Calculated properties

## Hf3Se5Te, sheet, +0.8% uniaxial strain along a shortest lattice vector
PBE results
energy relative to the unstrained cell: 0.501 meV/atom
uniaxial stress, positive in tension: 0.499 N/m

## Co4Ag in C2
PET-OMat-S (machine-learned potential) results
shear modulus (Hill average): 43.37 GPa
Young's modulus (Hill average): 118.6 GPa
Poisson's ratio (Hill average): 0.367
longitudinal speed of sound in a polycrystal: 4.755 km/s
transverse speed of sound in a polycrystal: 2.176 km/s
elastic Debye temperature: 314.9 K

## Hf3ZrSe8 in Cmmm
WC results
calculated band gap: 0.00 eV

## NbMoN2 in P-3m1
PBEsol results
remark: doubtful: it includes the strain energy of another functional's geometry
energy of formation: -1.03 eV/atom

## Nowotny–Juza LiZnN, (110) biaxial strain, ε_∥ = +1.6%, ε_⊥ = 0
r2SCAN+D3(BJ) results
calculated smallest direct gap: 0.904 eV
experiment: unstrained LiZnN (F-43m): band gap = 1.91 eV (at an unstated temperature)

## BaSrTi2O6 in P4mm, (001) biaxial strain, ε_∥ = +3%, ε_⊥ = 0
PBEsol results
mean distance to the nearest neighbour: 2.108 Å
shortest distance from Sr to its first shell of neighbours: 2.732 Å
longest distance from Sr to its first shell of neighbours: 2.863 Å

## NbW2C3 in P63/mmc
rSCAN results
remark: doubtful
density of states within about 0.4 eV of the Fermi level: 0.288 states/eV per atom

## rocksalt BaSe in Fm-3m
r²SCAN results
volume: 36.7 Å³/atom
experiment: volume = 35.94 Å³/atom (diffraction)

## Ca3ZnO4 in Pm-3m
MACE-MPA-0+D3(BJ) (machine-learned potential) results
longitudinal speed of sound in a polycrystal: 7.484 km/s
transverse speed of sound in a polycrystal: 4.369 km/s
elastic Debye temperature: 616.6 K

## Co2Pt2PdNi in C2/m, at 3 GPa
EAM (force field) results
volume: 12.7 Å³/atom

## TiV2NbO8 in Cmmm, ε_[100] = -1%, uniaxial
PBE results
lattice constant a: 6.513 Å
lattice constant b: 6.611 Å
lattice constant c: 5.955 Å
density: 4.801 g/cm³
mean distance to the nearest neighbour: 1.959 Å
shortest distance from O to its first shell of neighbours: 1.924 Å

## Rb6TlAlO6 in Cm
HSE06@PBE results
calculated smallest direct gap: 2.821 eV

## TlI, sheet, +4.5% biaxial strain in its plane
PBE0@PBE results
calculated smallest direct gap: 4.415 eV

## BiSbSe2Te, two-dimensional structure, biaxial in-plane strain ε = +2.25%
HSE06@PBE results
electron affinity: 4.75 eV

## AgCuGa2Se4 in I-4, under 6 GPa
PBEsol results
change in volume: -7.208 %

## InAs in P63/mmc
revPBE results
density of states within about 0.2 eV of the Fermi level: 0.453 states/eV per atom
mean Fermi velocity: 6.831 10⁵ m/s
shear modulus (Hill average): 17.01 GPa
Young's modulus (Hill average): 46.25 GPa
energy relative to the zinc blende structure: 269.7 meV/atom
Poisson's ratio (Hill average): 0.359
experiment: InAs (F-43m): shear modulus = 30.5 GPa (isotropic average), Young's modulus = 74 GPa, Poisson's ratio = 0.28 (polycrystal)

## RuVO4 in Cmmm
SevenNet-0 (machine-learned potential) results
remark: doubtful: it relaxed to a cell whose proportions differ from the given one's by over 8%
bulk modulus: 228 GPa

## KScNb2O6 in P4/mmm
r²SCAN results
remark: without LO-TO splitting
top optical phonon: 787 cm-1

## Ag4PdCoSn2 in Pm
PBEsol results
energy of formation: -0.02 eV/atom

## CsCl-type ScRu, ε_[110] = +1.5%, uniaxial
SevenNet-l3i5 (machine-learned potential) results
energy relative to the unstrained cell: 1.129 meV/atom
uniaxial stress, positive in tension: 1.445 GPa

## Pb2Zr2N3F3 in Pmmm, under 15 GPa
LDA results
volume: 13.1 Å³/atom

## In2GaP3 in I-4m2
PET-OMat-S (machine-learned potential) results
volume: 24.5 Å³/atom

## Sn4Si3C in P3m1
r²SCAN results
density: 4.795 g/cm³
mean distance to the nearest neighbour: 2.433 Å
lattice constant a: 4.080 Å
lattice constant c: 13.72 Å
mean distance from the Sn site to its first shell of neighbours: 2.575 Å

## PdNiSi2 in P21/m
PBE results
density: 6.710 g/cm³
mean distance to the nearest neighbour: 2.351 Å
lattice constant a: 5.419 Å
lattice constant b: 3.409 Å
lattice constant c: 5.928 Å
β of the conventional cell: 90.45 °

## HfZr3Ti2N6 in Cm
r²SCAN results
volume: 11.2 Å³/atom

## Ge3SiO8 in P2/m, (100) biaxial strain, ε_∥ = +2%, ε_⊥ = 0
LDA results
hole mass (harmonic mean over directions): 1.338 m_e

## Sc3SnGe in Pm-3m
PBE results
calculated band gap: 0.00 eV

## Sb in Pm-3m, under 1 GPa
r2SCAN+rVV10 results
volume: 28.6 Å³/atom
experiment: Sb (Pm-3m) at ambient pressure: volume = 31.55 Å³/atom (diffraction)

## Sr2OsO2S2 in Imm2
r²SCAN results
density of states within about 0.2 eV of the Fermi level: 0.350 states/eV per atom

## Pt2Mo-type VNi2 in Immm, (100)-plane biaxial strain: -1%
PBEsol results
mean Fermi velocity: 3.408 10⁵ m/s
energy relative to the unstrained cell: 3.060 meV/atom
mean in-plane stress, positive in tension: -4.176 GPa

## GaAl5As6 in Pmm2
SevenNet-0 (machine-learned potential) results
volume: 23.5 Å³/atom

## Co2PtPdSi2 in P-4m2, ε_[001] = +1.5%, uniaxial
PBE results
calculated band gap: 0.00 eV